We ran r²SCAN on In$_{3}$Rh$_{2}$Y$_{3}$Zn (space group P-62m, No. 189) and found that its volume is 21.4 Å³/atom.
We ran PET-OMat-S (machine-learned potential) on Pd8In (space group I4/mmm) and found that its volume is 15.8 Å³/atom.
When BiSbO2Se (space group Cmmm) is calculated with r²SCAN, the volume is 17.9 Å³/atom.
When As$_{2}$BGa$_{2}$P (space group Imm2, No. 44) ((001) plane strained biaxially by +1%) is calculated with HSE, the volume is 18.8 Å³/atom.
When C22H14N2 (space group P21/c) is calculated with r2SCAN+rVV10, the volume is 9.0 Å³/atom. As measured, C22H14N2 (P21/c) has a volume of 9.59 Å³/atom (293 K, diffraction).
When Ba$_{2}$INi (space group P2$_{1}$/m, No. 11) is calculated with PET-OMat-S (machine-learned potential), the volume is 39.8 Å³/atom.
We ran PET-OMat-S (machine-learned potential) on Mg$_{2}$MoO$_{5}$ (space group Cmcm, No. 63) and found that its volume is 12.3 Å³/atom.
We ran r²SCAN on RuRhCo2Al4 (space group I4/mmm) (-0.75% biaxial strain in the (001) plane) and found that its volume is 12.2 Å³/atom.
When Ag$_{2}$BaSe$_{3}$SnTe (space group P1, No. 1) is calculated with MS-B86bl, the volume is 31.3 Å³/atom.
We ran r²SCAN on As$_{4}$IrRh$_{3}$Ti$_{4}$ (space group P-43m, No. 215) and found that its volume is 16.9 Å³/atom.
When LiO (space group P63/mmc) (started as wurtzite) is calculated with GGA-PBEsol, the volume is 9.4 Å³/atom.
We ran MACE-MPA-0 (machine-learned potential) on W3Co2Al3 (space group P-62m) and found that its volume is 14.1 Å³/atom.
We ran r²SCAN on B2 CoFe (space group Pm-3m, No. 221) and found that its volume is 11.4 Å³/atom. Experimentally, it has a volume of 11.66 Å³/atom (diffraction).
We ran HSE06+D3(BJ) on Ag$_{2}$S$_{3}$ (space group R-3m, No. 166) and found that its volume is 16.8 Å³/atom.
When wurtzite ZnTe (space group P63mc) (-2.4% biaxial strain in the (10-10) plane) is calculated with HSE, the volume is 28.2 Å³/atom. Experiment gives unstrained ZnTe (P63mc) a volume of 27.59 Å³/atom (diffraction).
We ran r²SCAN on rhombohedral BiFeO3 (space group R3c) and found that its volume is 12.4 Å³/atom. In experiments on it, the volume is 12.48 Å³/atom (diffraction).